Cr3Si-type Nb3Pt by DFT (r2SCAN) → V/N 17 Å³ per atom [experimental value: volume = 17.16 Å³/atom (diffraction)]
murdochite-type Ni6MnO8 by hybrid DFT (HSE06) → Young's modulus calculated with HSE06 245 GPa, shear modulus 95.9 GPa, elastic bulk modulus 184 GPa, minimum shear modulus 90.3 GPa, K/G 1.92
(121)-oriented HgSbAs surface [I2_12_12_1] by r²SCAN+rVV10 (remark: perhaps lowered by a distortion) → surface formation energy 0.4 J/m²
BaMnSe3 [C2/c] by r²SCAN+rVV10 → magnetization M 0.0 μB per atom
(001)-oriented Mn2Fe surface [I4/mmm] by DFT (r2SCAN) → surface formation energy 1.8 J/m²
antiperovskite Ni3InN by DFT (r2SCAN) → V/N 11 Å³ per atom
HfVI6 [P-31m] by r²SCAN+U → magnetization M 0.0 μB per atom
Cu11Mn13O32 [C2/m] by hybrid DFT (HSE06) → theoretical direct band gap 0.76 eV
Sn5S6 [P-1], (10-1) surface by DFT (r2SCAN) → surface formation energy 0.2 J/m²
AgCuI2 [I-42d] by DFT (r2SCAN) → K_0 36 GPa
(001)-oriented LiIn3As2S2 surface [P-4m2] by r²SCAN+rVV10 → surface formation energy 0.5 J/m²
Ba2ScSbO6 [Fm-3m] by hybrid DFT (HSE06) → theoretical VBM–CBM gap 5.3 eV [experimental value: band gap = 4.2 eV (powder, diffuse reflectance)]
(10-11)-oriented Ca2H3Br surface [P-3m1] by DFT (r2SCAN) → surface formation energy 0.4 J/m²
MnCoAl5 [P4/mmm] by DFT (r2SCAN) → shear modulus 71 GPa, Young's modulus E 175 GPa
orthorhombic cesium sulphate by DFT (r2SCAN) → K_0 27 GPa [experimental value: bulk modulus = 28.4 GPa]
TaRuBe4 [F-43m] by DFT (r2SCAN) → shear modulus 152 GPa, Young's modulus E 365 GPa